We ran DFT (LDA) on Li2 S4 Sn1 Zn1 in I-42m, no. 121 and found that its volume is 20 Å³/atom.
When wurtzite indium arsenide is calculated with DFT (LDA), the volume is 27 Å³/atom. In experiments on InAs (F-43m), the volume is 27.79 Å³/atom (diffraction).
When NaCuO in I4/mmm is calculated with DFT-PBEsol, the volume is 15 Å³/atom. In the lab, it shows a volume of 15.27 Å³/atom (diffraction).
We ran DFT (LDA) on Na3FeO4 in Pmn21 (+1.6% biaxial strain in the (001) plane) and found that its volume is 12 Å³/atom.
When Ag2 Hg1 O2 in I4/mmm, no. 139 is calculated with DFT-PBEsol, the volume is 15 Å³/atom. Experimentally, Ag2 Hg1 O2 (P43212) has a volume of 16.05 Å³/atom (diffraction).
We ran DFT-PBE on Al1 N2 Y1 in P-4m2, no. 115 and found that its volume is 14 Å³/atom.
We ran DFT-r2SCAN on Hg (mercury) in P6/mmm, no. 191 (-1.6% uniaxial strain parallel to [0001]) and found that its volume is 27 Å³/atom. Measurements on unstrained Hg (P21/c) find a volume of 45.13 Å³/atom (diffraction).
When MnPdNi6 in P4/mmm is calculated with DFT-PBE, the volume is 12 Å³/atom.
We ran DFT-PBE on N6 W5 Zr1 in P-31m, no. 162 and found that its volume is 11 Å³/atom.
We ran DFT-PBE on Hf1 Mg2 O6 Si1 in R3, no. 146 and found that its volume is 10 Å³/atom.
When BAs in P63/mmc is calculated with GFN1-xTB (tight binding), the volume is 17 Å³/atom. As measured, BAs (F-43m) has a volume of 13.63 Å³/atom (diffraction).
We ran SevenNet-0 (machine-learned potential) on In1 Pd2 Sr2 in C2/c, no. 15 and found that its volume is 26 Å³/atom. Experiment gives In1 Pd2 Sr2 (C2/c) a volume of 25.54 Å³/atom (diffraction).